- ThOs₂Si₂ in I4/mmm, under uniaxial strain of -1.5% in the [001] direction: r2SCAN atomic volume 17 Å³ per atom
- cubic BaZrO₃, under uniaxial strain of +0.8% in the [111] direction: rigid-ion Morse (force field) atomic volume 15 Å³ per atom; vs experiment: unstrained BaZrO3 (Pm-3m): volume = 14.73 Å³/atom (diffraction)